Simulation summary

Task: estimate the PBEsol, with the gap widened to HSE06's result for chalcopyrite MgSnP<sub>2</sub>.
Answer: ε<sub>∞</sub> (scissor-corrected to the HSE06 gap) 7.9 and static dielectric constant with the band gap corrected to the HSE06 value 10.5

Q: What does DFT-r2SCAN give for orthorhombic SrNiAs<sub>2</sub> in Cmcm?
A: The V/N is 19.9 A^3/atom.

Q: What does DFT-r2SCAN give for orthorhombic Y<sub>3</sub>SbSe<sub>2</sub> in Immm?
A: The ρ is 5.83 g/cm3, the energy above the lowest-energy combination of other phases is 8 meV per atom, the atomisation energy per atom is 5.13 eV/atom and the D(E<sub>F</sub>) is 0.42 per eV per atom.

Task: estimate the DFT-r2SCAN result for CaNiN in P42/mmc.
Answer: V/N 14.6 A^3/atom
When CaNiN (P42/mmc) is measured, the volume is 14.98 Å³/atom (diffraction).

Task: estimate the Boltzmann equation in the hybrid HSE06 result for monoclinic Sc<sub>2</sub>GeTe<sub>4</sub> in C2/m (temperature: 300).
Answer: orientationally averaged κ<sub>ph</sub> at T = 300 K from the BTE with HSE06 force constants 0.90 W/(m K), lattice contribution to the thermal conductivity at 300 K, minimized over direction (Boltzmann equation, HSE06 hybrid functional) 0.79 W/(m K), max/min LTC anisotropy at 300 K (DFT-HSE06 + BTE) 1.33, average fractional linewidth Γ/ω at T = 300 K from the HSE06 phonon BTE 6.62 % and off-diagonal fraction κ<sub>OD</sub>/κ<sub>L</sub> at 300 K from phonon Boltzmann transport at the HSE06 level 21.67 %

Task: estimate the DFT-r2SCAN result for orthorhombic HoCrO<sub>3</sub> in Pnma.
Answer: ρ 8.17 g/cm3 and energy above the lowest-energy combination of other phases -60 meV per atom

Task: estimate the G₀W₀@r2SCAN result for tetradymite-type Sb2Te2Se in R-3m.
Answer: calculated target G0W0 bandgap for the scissors-shifted spectrum 0.38 eV and calculated electronic energy gap E<sub>g</sub> in the G0W0 approximation 0.38 eV
When Sb2Te2Se (R-3m) is measured, the band gap is 0.34 eV (296 K, optical transmission).

Task: estimate the DFT-r2SCAN result for cubic LaPd<sub>3</sub>S<sub>4</sub> in Pm-3n.
Answer: calculated bandgap energy 0.00 eV

Task: estimate the DFT-r2SCAN result for Rh2MoO6 in P42/mnm.
Answer: visible light transmittance of a film 10 nm thick 39 %, plasmonic FOM (−Re ε/Im ε) at 633 nm 0.00, R at 633 nm 49 %, reflectance contrast between polarisations at 633 nm 4 points and redness minus yellowness (a* − b*) -7.6

Task: estimate the DFT-HSE06 result for tetragonal Zn<sub>2</sub>GeSiP<sub>4</sub> in I-4 (temperature: 300).
Answer: lattice thermal conductivity (LTC) along the highest-LTC direction, HSE06-BTE, 300 K 30.45 W/(m K), mean lattice contribution to the thermal conductivity at 300 K with all elements monoisotopic (Boltzmann equation, HSE06) 31.40 W/(m K), HSE06-BTE ratio of four-phonon to total scattering for heat-conducting modes at T = 300 K 6.1 %, phonon MFP at 50% of cumulative κ<sub>L</sub> at 300 K from the HSE06 Boltzmann transport equation 664.5 nm, aa component of the lattice thermal conductivity tensor at 300 K (phonon Boltzmann equation, DFT-HSE06) 30.45 W/(m K) and bb component of the lattice thermal conductivity tensor at 300 K (BTE with HSE06 force constants) 30.45 W/(m K)

Q: What does r2SCAN, with independent particles give for orthorhombic HfGe<sub>2</sub> in Cmcm (gap: HSE06)?
A: The thickness needed to block 193 nm light to OD 3 is 37 nm, the refractive index n of the film at 193 nm is 1.50 and the thin-film extinction coefficient (k) at λ = 193 nm is 2.90.

Task: estimate the DFT-r2SCAN result for NiAs-type TiAs.
Answer: bulk modulus 125 GPa

Task: estimate the r2SCAN+rVV10 result for the (101) surface of Sr3Se2S in Cc.
Answer: surface energy γ 0.54 J m⁻²

Q: What does DFT-r2SCAN give for rhombohedral Sr<sub>3</sub>Au<sub>2</sub> in R-3?
A: The V/N is 33.2 A^3/atom.
Experimentally, Sr3Au2 (R-3) has a volume of 32.59 Å³/atom (diffraction).

Task: estimate the Boltzmann equation in r2SCAN+U result for Cr2TeO6 in P42/mnm.
Answer: coherence fraction κ<sub>C</sub>/κ<sub>L</sub> at 300 K (r2SCAN+U, BTE) 1.00 % and mean fractional linewidth ⟨Γ/ω⟩ at T = 300 K from the r2SCAN+U phonon Boltzmann equation 0.50 %

Task: estimate the Boltzmann equation in r2SCAN+rVV10 result for chalcopyrite CuGaTe<sub>2</sub>.
Answer: ratio of maximum to minimum directional lattice thermal conductivity at 300 K from the Boltzmann transport equation with the r2SCAN functional 1.00, lowest principal lattice thermal conductivity at 300 K from the phonon Boltzmann equation with r2SCAN force constants 13.12 W/(m K), average frequency-normalised phonon broadening at 300 K from r2SCAN including dispersion interactions 1.0 % and isotropic average of the lattice thermal conductivity tensor at 300 K (Boltzmann transport, r2SCAN meta-GGA) 13.12 W/(m K)
In the lab, it shows a thermal conductivity of 7.4 W/(m K) (300 K).

Q: What does DFT-r2SCAN give for cubic Ca<sub>12</sub>Be<sub>17</sub>O<sub>29</sub> in F-43m?
A: The net magnetization is 0.00 μ_B/atom.

Q: What does DFT-r2SCAN give for a (001)-oriented monoclinic Cd<sub>2</sub>FeSbO<sub>6</sub> surface in P2<sub>1</sub>/c?
A: The surface energy γ is 1.25 J m⁻².

Q: What does r2SCAN+rVV10 give for a (0001)-oriented rhombohedral ScInS<sub>3</sub> surface in R3c?
A: The surface energy γ is 0.53 J m⁻².

Q: What does isotropic Eliashberg theory in r2SCAN give for tetragonal MoZn<sub>3</sub> in I4/mmm (spin-orbit: if heavy)?
A: The r2SCAN-based isotropic Migdal–Eliashberg critical temperature corrected for spin-orbit interaction where applicable is 0.5 K.

Task: estimate the DFT-r2SCAN result for PrCu₂Si₂ in I4/mmm (remark: 4f moments left out).
Answer: net magnetization 0.00 μ_B/atom

Q: What does DFT-r2SCAN give for a (110)-oriented tetragonal CoCu<sub>3</sub>Al<sub>4</sub> surface in P4/mmm?
A: The surface energy γ is 1.32 J m⁻².

Task: estimate the r2SCAN+rVV10 result for orthorhombic LiSr<sub>3</sub>Cd in Cmcm.
Answer: V/N 38.3 A^3/atom

Q: What does Boltzmann equation in r2SCAN+U give for NiAsO3 in P1?
A: The mode-averaged phonon linewidth normalized by frequency at 300 K in r2SCAN with a Hubbard U correction is 2.0 %.

Q: What does r2SCAN+rVV10 give for Ge2Te3 in C2/m?
A: The formation energy per atom is 0.00 eV/atom.

Task: estimate the r2SCAN, from the Fermi surface result for Li2Ca3N6 in P63/mcm.
Answer: ⟨ω<sub>p</sub>⟩ 2.67 eV

Task: estimate the r2SCAN, harmonic result for NaEr4Ge4 in Pnma.
Answer: maximum phonon wavenumber at the r2SCAN level 269 1/cm, lowest cell-doubling phonon frequency (r2SCAN, negative if imaginary) 26 1/cm, r2SCAN ratio of the top to the bottom of the first phonon gap (1 if gapless) 1.05, square root of the one-axis MSD of germanium atoms at 0 K calculated with the r²SCAN functional 0.042 Å, mean vibration frequency of germanium atoms with the r²SCAN meta-GGA 151 1/cm and germanium mean force constant ⟨F⟩ calculated with r2SCAN 108 N/m

Q: What does DFT-r2SCAN give for monoclinic Ta<sub>2</sub>S in C2/m?
A: The V/N is 17.4 A^3/atom.
Experimentally, Ta2S (Pbcm) has a volume of 17.35 Å³/atom (diffraction).

Task: estimate the DFT-r2SCAN result for tetragonal Ta<sub>2</sub>B in I4/mcm.
Answer: hyperbolic bandwidth 0.00 eV, CIELAB chroma C*<sub>ab</sub> 2, L* value 76, redness (a*) 1, yellowness (b*) -1 and smallest principal plasma frequency ħω_p 3.71 eV

Task: estimate the r2SCAN+U result for LiNiVO4 in P4322 (remark: the magnetic order is undecided).
Answer: maximum atomic magnetic moment μ<sub>max</sub> 1.67 μB, net magnetization 0.34 T and energy change from FM to the most stable non-FM ordering 0.0 meV per magnetic atom

Task: estimate the DFT-r2SCAN result for tetragonal Ca<sub>2</sub>ScPt<sub>7</sub>As<sub>3</sub> in I-4m2.
Answer: net magnetization 0.00 μ_B/atom

Q: What does derived from AMSET without the carriers' screening of phonons (r2SCAN's bands fitted to HSE06's, with spin-orbit coupling), and from the phonons' Boltzmann equation (r2SCAN+rVV10) give for α-BaCu<sub>2</sub>Se<sub>2</sub>?
A: The dimensionless figure of merit at 900 K, optimized over hole concentration, with the phonon thermal conductivity scaled from 300 K is 0.753.